Te2P2S [R-3m]
functional: LDA
volume per atom: 22.3 Å^3/atom

monoclinic Hg2SnPbS2 [Pm]
functional: SCAN+rVV10
remark: doubtful: this method may have relaxed the cell to another structure than the given one
volume per atom: 27.2 Å^3/atom

tetragonal YSeF (yttrium fluoroselenide) [P4/nmm]
functional: SevenNet-l3i5 (machine-learned potential)
volume per atom: 21.0 Å^3/atom
measured: YSeF (Pnma): volume 21.28 Å³/atom (diffraction)

rhombohedral BiGaSb2S6 [R3m]
functional: r2SCAN+D3(BJ)-ATM
volume per atom: 23.4 Å^3/atom

monoclinic Hf2ZrS2Se4 [C2/m]
functional: r2SCAN+D3(BJ)
volume per atom: 24.4 Å^3/atom

cubic BaPdO3 [Pm-3m]
functional: r2SCAN
volume per atom: 13.3 Å^3/atom

tetragonal Ga4N2PAs [I-42m]
functional: WC
volume per atom: 16.2 Å^3/atom

hexagonal ScZn2Al3 [P6/mmm]
functional: HSE06
volume per atom: 17.5 Å^3/atom

RuCuBi2O6 [R3], at 4 GPa
functional: LDA
remark: not the ground state; doubtful
volume per atom: 11.5 Å^3/atom

tetragonal Hf2InAlC [P4/mmm]
functional: rMS-RPBEl
volume per atom: 16.9 Å^3/atom

rhombohedral ordered Sr0.5Ca0.5O [R-3m]
functional: PET-OMat-S (machine-learned potential)
volume per atom: 15.9 Å^3/atom

cubic Zr6CuGa [Pm-3]
functional: PBEsol
volume per atom: 19.6 Å^3/atom